formula; symmetry; theory; result; observed
rutile zinc difluoride; No. 136; DFT-PBE; V/N 12 A^3/atom; volume = 11.56 Å³/atom (293 K, diffraction)
Ru2RhPt; No. 99; DFT-PBEsol; "lowest zone-centre optic mode frequency (negative when imaginary) 115.7 1/cm; ab-plane electron-phonon resistivity at room temperature 8.735 micro-ohm cm; c-axis resistivity due to electron-phonon scattering at room temperature 13.93 micro-ohm cm; λ_ep 0.589; conduction-electron mean free path at room temperature 5.540 nm"; -